First-principles data

DFT (PBEsol) run on tetragonal In2SnSrZn (I4mm, no. 107) finished: heat of formation = -0.34 eV/atom
hybrid DFT (HSE06) run on hexagonal InPtTi (P63/mmc, no. 194) (remark: doubtful: it includes the strain energy of another functional's geometry) finished: heat of formation = -0.69 eV/atom
PET-OMat-S (machine-learned potential) run on IrRh2Ga3 (P4/mmm) finished: heat of formation = -0.57 eV/atom
DFT (r2SCAN) run on orthorhombic C3CrTaZr (Imm2, no. 44) (remark: doubtful: it includes the strain energy of another functional's geometry) finished: heat of formation = -0.52 eV/atom
rVV10 run on monoclinic AuCuF2S2 (P2/m, no. 10), m/n superlattice, m = 1, n = 1 finished: heat of formation = -0.67 eV/atom
PET-OMat-S (machine-learned potential) run on TiMnV4Mo2 (Pmmn), 2 + 2 superlattice finished: heat of formation = -0.07 eV/atom
DFT (PBEsol) run on cubic MgMo3 (Pm-3n, no. 223) finished: heat of formation = 0.27 eV/atom
DFT (LDA) run on orthorhombic Pd2V (Immm, no. 71) (remark: doubtful: it includes the strain energy of another functional's geometry) finished: heat of formation = -0.30 eV/atom
hybrid DFT (HSE06) run on Ru2P2SeS (P-1), 4 + 4 superlattice finished: heat of formation = -0.70 eV/atom
WC run on MnMoCo2Ni4 (P4/mmm), 1 + 1 superlattice (remark: doubtful: it includes the strain energy of another functional's geometry) finished: heat of formation = -0.04 eV/atom
MACE-MPA-0 (machine-learned potential) run on orthorhombic Ge2LuMn2Ru2ScSi2 (C222, no. 21), m/n superlattice, m = 1, n = 1 finished: heat of formation = -0.64 eV/atom
AM05 run on Ag8InSbBi2 (P-4m2), 1 + 1 superlattice (remark: doubtful: it includes the strain energy of another functional's geometry) finished: heat of formation = 0.05 eV/atom
OFR2 run on tetragonal MgSiZn (P42/mmc, no. 131), m/n superlattice, m = 1, n = 1 finished: heat of formation = 0.00 eV/atom
DFT (r2SCAN) run on rock-salt InSe finished: heat of formation = -0.55 eV/atom [lab value: InSe (rhombohedral, R3m): formation enthalpy -118 kJ/mol (298 K)]
hybrid DFT (HSE06) run on tetragonal AuCuGaGeLa (P-4m2, no. 115), m/n superlattice, m = 2, n = 2 finished: heat of formation = -0.64 eV/atom
RPA@r²SCAN run on tetragonal AuMgPtTa (P4mm, no. 99), m/n superlattice, m = 1, n = 1 finished: heat of formation = -0.48 eV/atom
BEEF-vdW run on cubic CHf4 (Pm-3m, no. 221) finished: heat of formation = -0.26 eV/atom
DFT (PBEsol) run on GdRh3C (Pm-3m) finished: heat of formation = -0.50 eV/atom
DFT (LDA) run on cubic Cu3In (Pm-3m, no. 221) (remark: doubtful: it includes the strain energy of another functional's geometry) finished: heat of formation = 0.03 eV/atom
DFT (PBEsol) run on Ta3Ti3Ge2 (R-3), 2 + 2 superlattice finished: heat of formation = -0.33 eV/atom
PET-OMat-S (machine-learned potential) run on orthorhombic AlGaSSe2 (Imm2, no. 44), m/n superlattice, m = 1, n = 1 finished: heat of formation = -0.75 eV/atom
MACE-MPA-0 (machine-learned potential) run on tetragonal FeLaPdSb2 (P4/nmm, no. 129) finished: heat of formation = -0.65 eV/atom
RPA@r²SCAN run on B2 CuPd (Pm-3m, no. 221) finished: heat of formation = -0.16 eV/atom [lab value: formation enthalpy -25.3 kJ/mol]
vdW-DF run on Fe2C (Pnnm) (remark: doubtful: it includes the strain energy of another functional's geometry) finished: heat of formation = 0.10 eV/atom [lab value: Fe2C (phase not stated): formation enthalpy 20.6 kJ/mol (298 K)]